{"formula": "palladium tetrafluoride (PdF4)", "sg": "#109", "experiment": "PdF4 (Fdd2): volume 12.57 Å³/atom (diffraction)", "xc": "PET-OMAD-S (machine-learned potential)", "cell volume per atom [Å3/atom]": 12.8}
{"formula": "ordered AlTa0.5Nb0.5O4", "sg": "#30", "xc": "PBE0", "calculated largest energy gap near the Fermi level [eV]": 5.283, "calculated energy of the lowest unoccupied state relative to the highest occupied state [eV]": 5.283}
{"formula": "LiBiCl4", "sg": "#12", "case": "two-dimensional crystal, 1 monolayer", "xc": "PBE+D3", "remark": "doubtful: it includes the strain energy of another functional's geometry", "formation energy from the elements [eV/atom]": -1.31}
{"formula": "willemite-II silicon nitride", "case": "V_Si⁰ defect, 28-site supercell, μ_N at the N-rich limit", "xc": "PBE+D3(BJ)", "remark": "doubtful: it includes the strain energy of another functional's geometry", "defect formation energy [eV]": 7.94}
{"formula": "Sr2Pb3", "sg": "#127", "experiment": "a = 8.367, c = 4.883 Å (293 K, diffraction)", "xc": "PBE", "lattice constant a [Å]": 8.431, "cell length c [Å]": 5.025, "crystallographic density Dx [g/cc]": 7.409, "average nearest-neighbor distance ⟨dNN⟩ [Å]": 3.277, "shortest nearest-neighbor distance [Å]": 3.089}
{"formula": "ordered In0.5Ga0.5Se", "case": "V_Se⁰ defect (next to 1 Ga and 2 In) in a sheet, supercell of 48 atoms", "xc": "r²SCAN", "out-of-plane distance between the outermost atoms [Å]": 3.775, "average nearest-neighbor outward relaxation at the defect site [Å]": -0.104, "maximum host-atom displacement [Å]": 0.520}
{"formula": "ordered Sn0.25Ge0.125Si0.625", "sg": "#38", "xc": "r²SCAN", "crystallographic density Dx [g/cc]": 3.942, "average nearest-neighbor distance ⟨dNN⟩ [Å]": 2.425, "lattice constant a [Å]": 4.046, "unit-cell edge length b [Å]": 8.140, "cell length c [Å]": 11.53, "avg. distance from Ge to its 4 NNs [Å]": 2.488}
{"formula": "InTe", "case": "Cd substituting for In in a sheet, 1 in 18", "xc": "PBE", "calculated largest energy gap near the Fermi level [eV]": 1.380, "calculated energy of the lowest unoccupied state relative to the highest occupied state [eV]": 0.000}
{"formula": "ScAl2N3", "sg": "#164", "xc": "PBEsol", "calculated E_gap [eV]": 1.97}
{"formula": "(010)-oriented ordered Mg0.25Cd0.25Zn0.5O surface", "sg": "#38", "case": "4.0 Å slab", "xc": "PW91", "remark": "doubtful: it includes the strain energy of another functional's geometry", "specific surface energy [J m⁻²]": 2.57}
{"formula": "CoCrSi2", "sg": "P21", "case": "(001) surface, 13.7 Å film", "xc": "PBE", "average nearest-neighbor distance ⟨dNN⟩ [Å]": 2.321, "film thickness (nucleus to nucleus) [Å]": 12.53, "shortest nearest-neighbor distance [Å]": 2.258}
{"formula": "(001)-oriented MgHf2O5 surface", "sg": "#63", "case": "5.2 Å slab", "xc": "PBEsol", "calculated E_gap [eV]": 3.28}